Calculated properties

Compound & Space group & System & Theory & Bulk modulus [GPa] & measured \\
\hline
hcp ruthenium & - & P = 1.5 GPa & PET-OMAD-S (machine-learned potential) & 332 & Ru (P63/mmc) at ambient pressure: bulk modulus 321 GPa \\
KYS2 & R-3m, No. 166 & - & DFT (PBEsol) & 47 & - \\
TiNbCN & P4/mmm & - & DFT (PBEsol) & 308 & - \\
NaCl-type barium telluride & - & - & DFT (PBEsol) & 32 & bulk modulus 35.8 GPa \\
Rh2CuAl & Pmm2, No. 25 & - & DFT (PBEsol) & 214 & - \\
CuTaW2 & P4mm & - & SevenNet-0 (machine-learned potential) & 224 & - \\
GaB3As4 & P-43m, No. 215 & - & PET-OMAD-S (machine-learned potential) & 111 & - \\
Sc3AlN4 & I4/mmm, No. 139 & biaxially strained by +1% in the (001) plane & DFT (PBEsol) & 206 & - \\
TaNb3 & Fm-3m, No. 225 & - & DFT (PBEsol) & 190 & - \\
delafossite cuprous aluminate & R-3m, No. 166 & - & PET-OMAD-S (machine-learned potential) & 180 & bulk modulus 200 GPa (high-pressure X-ray diffraction) \\
rock-salt lead selenide & - & - & GFN1-xTB (tight binding) & 97 & bulk modulus 54.1 GPa (298 K) \\
wurtzite BeO & P63mc & -1.5% biaxial strain in the (0001) plane & DFT (PBEsol) & 240 & unstrained BeO (P63mc): bulk modulus 220 GPa \\
V3HfCN3 & P4mm, No. 99 & - & SevenNet-0 (machine-learned potential) & 247 & - \\
SrCd2As2 & C2/m, No. 12 & - & DFT (PBEsol) & 53 & - \\
SiO2 (silica) & Cc, No. 9 & - & DFT (PBEsol) & 18 & SiO2 (amorphous, vitreous silica): bulk modulus 37.4 GPa (298 K) \\
Sr2AsBr & R-3m, No. 166 & - & WC & 33 & - \\